Computed values

Formula & Symmetry & measured & Method & Cell volume per atom [Å3/atom] \\
\hline
PdNaH$_3$ & Pm$\bar{3}$m, No. 221 & - & r²SCAN & 9.2 \\
RhNa$_2$H$_7$ & Cmcm, No. 63 & - & r²SCAN & 9.8 \\
TaLiO$_3$ & Im$\bar{3}$, No. 204 & TaLiO3 (R3c): volume = 10.57 Å³/atom (293 K, diffraction) & r²SCAN & 10.7 \\
WYN$_3$ & Ama2, No. 40 & - & r²SCAN & 12.0 \\
Ti5Ga4 & P63/mcm & volume = 16.21 Å³/atom (diffraction) & GGA-PBE & 16.2 \\
Fe$_2$SiO$_4$ & Imm2, No. 44 & Fe2SiO4 (Pnma): volume = 10.96 Å³/atom (296 K, diffraction) & r²SCAN & 9.8 \\
Sn$_2$PtIrSr$_2$ & Pmc2$_1$, No. 26 & - & r²SCAN & 24.0 \\
MgSO$_4$·5H$_2$O & P$\bar{1}$, No. 2 & - & r²SCAN+D3 & 8.4 \\